DFT results

Task: estimate the MS2 result for Sn4C3Ge [Amm2].
Answer: theoretical band gap 0.00 eV

Q: What does r2SCANh give for Ga2SbB3N6 [R3] (at 3 GPa)?
A: The theoretical band gap is 2.85 eV.

Task: estimate the r2SCAN+rVV10 result for Bi2RuFeO6 [C2/m].
Answer: theoretical band gap 0.00 eV

Q: What does DFT-PBE give for TiTaRuCo [F-43m] (P = 2 GPa)?
A: The theoretical band gap is 0.00 eV.

Task: estimate the r2SCAN0 result for CdZn3S2Se2 [P3m1] (+1.2% [1-100] uniaxial strain).
Answer: theoretical band gap 2.73 eV

Q: What does DFT-HSE06 give for beta-gallium selenide [P6_3/mmc]?
A: The theoretical band gap is 1.75 eV.
In the lab, it shows a band gap of 2.0 eV.

Task: estimate the HSE06@PBE result for ZnN2H4Se [P2_1].
Answer: theoretical band gap 3.62 eV

Q: What does DFT-PBE give for W3Mo5N8 [P-3m1] (biaxially strained by -1% in the (0001) plane)?
A: The theoretical band gap is 0.00 eV.

Task: estimate the DFT-PBE result for Pb2SbNbO6 [Amm2] (biaxially strained by +0.8% in the (001) plane).
Answer: theoretical band gap 1.84 eV

Q: What does PBE+D3(BJ) give for lithium hydride (LiH) [Fm-3m] (-1.5% [110] uniaxial strain)?
A: The theoretical band gap is 2.78 eV.

Q: What does GLLB-SC give for MoSSe [P3m1]?
A: The theoretical band gap is 0.87 eV.
Measurements on MoSSe (P3m1) find a band gap of 1.96 eV (film, 1 layer, 13 K, scanning tunnelling spectroscopy).

Q: What does GW (G₀W₀@LDA) give for rutile germanium dioxide [P4_2/mnm] (P = 7.5 GPa)?
A: The theoretical band gap is 4.15 eV.
Experiment gives GeO2 (rutile, P42/mnm) at ambient pressure a band gap of 4.68 eV (10 K, optical absorption).